Calculated properties

Calculations on Cu2ICl (space group P-4m2) with GGA-PBEsol yield an average electron effective mass of 0.18 m_e.
With PET-OMAD-S+D3(BJ) (machine-learned potential), we obtain for rhombohedral TiBaO3 (space group R3m, rhombohedral) ((0001) biaxial strain, ε_∥ = +1.5%, ε_⊥ = 0) an E(ε) − E(0) of 5.966 meV/atom and an average in-plane stress (σ_xx + σ_yy)/2 (tensile > 0) of 4.899 GPa.
With GGA-PBE, we obtain for fcc Hf a cell volume per atom of 22.6 Å³/atom. In the lab, Hf (P63/mmc) shows a volume of 22.35 Å³/atom (diffraction).
Calculations on ordered In0.5Ga0.25Al0.25Sb (space group P-42m, tetragonal) with GGA-PBEsol yield a Voigt–Reuss–Hill shear modulus of 23.64 GPa, a modulus of elasticity (Hill average) of 60.62 GPa, an elastic constant C11 of 68.55 GPa, an elastic constant C12 of 35.65 GPa, an elastic constant C13 of 35.31 GPa and an elastic constant C33 of 68.02 GPa.
Calculations on B2 W0.5Mo0.5 (space group Pm-3m, cubic) with GGA-PBE yield an elastic constant C44 of 122.7 GPa, a Hill-averaged Poisson ratio of 0.293, a polycrystalline P-wave velocity of 5.661 km s⁻¹, an aggregate shear-wave velocity V_S of 3.064 km s⁻¹ and an elastic Debye temperature θ_D of 405.1 K.
With r²SCAN, we obtain for C15 LaNi2 (space group Fd-3m) a cell volume per atom of 16.3 Å³/atom. In the lab, it shows a volume of 15.86 Å³/atom (diffraction).
Calculations on hexagonal LaCl3 (-1.5% isotropic strain within the (0001) plane) with HSE yield a theoretical band gap of 5.81 eV. Experimentally, unstrained LaCl3 (P63/m) has a band gap of 7.0 eV.
With GGA-PBEsol, we obtain for Mo2WNb (space group Fm-3m, cubic) a cell volume per atom of 15.9 Å³/atom.
With GGA-PBEsol, we obtain for CaCN2 (space group R-3m, rhombohedral) (uniaxial strain ∥ [0001]: +3%) a theoretical band gap of 3.56 eV.
Calculations on ordered Mg0.5Cd0.5S (space group P3m1, trigonal) (uniaxial strain ∥ [0001]: +1.5%) with GGA-PBEsol yield a theoretical smallest valence-to-conduction band gap at the same k-point of 1.849 eV.
With PBEsol on HSE06 bands + spin-orbit coupling, we obtain for AlBAs2 (space group P-4m2, tetragonal) (uniaxial strain ∥ [100]: -0.5%) a mean electron mobility transverse to the applied stress at room temperature of 226.9 cm²/Vs.
With HSE06@PBE, we obtain for Zn2CaP2 (space group P-3m1, trigonal) (pressurized to 10 GPa) a theoretical band gap of 1.44 eV.